DFT results

- alpha-Zn3P2 (P4_2/nmc, No. 137): LDA atomic volume 17.5 A^3/atom [lab value: volume = 18.59 Å³/atom (diffraction)]
- NbSn2 (Fddd, No. 70), +1% uniaxial strain parallel to [010]: PET-MAD-S 1.6 (machine-learned potential) atomic volume 22.5 A^3/atom [lab value: unstrained NbSn2 (Fddd): volume = 22.12 Å³/atom (diffraction)]
- Al3PAsSb (Imm2): SevenNet-0 (machine-learned potential) arithmetic mean of the Voigt and Reuss shear moduli 26.80 GPa, Hill-averaged Young's modulus 70.92 GPa
- Nb3W4 (Cm, No. 8): PBE (remark: doubtful: the differences between the cells may be largely numerical noise or rounding) DOS near E_F (about ±0.2 eV) 0.545 states/eV per atom
- Cd5Se4Te (Imm2, No. 44): PET-OMAD-S (machine-learned potential) atomic volume 29.3 A^3/atom
- MgZnO2 (P-6m2), +1.6% uniaxial strain along [0001], other dimensions held: GW (G0W0@PBEsol) calculated energy gap 3.00 eV [lab value: Mg0.5Zn0.5O (alloy): band gap = 4.5 eV (film)]
- B20 CoGe (P2_13, No. 198), at 8 gigapascals: PBEsol calculated energy gap 0.00 eV [lab value: CoGe (P213) at ambient pressure: band gap = 0 eV (metallic, no gap)]
- GeSi2 (Cm, No. 8): vdW-DF-cx m_h* (harmonic average over directions) 0.185 mₑ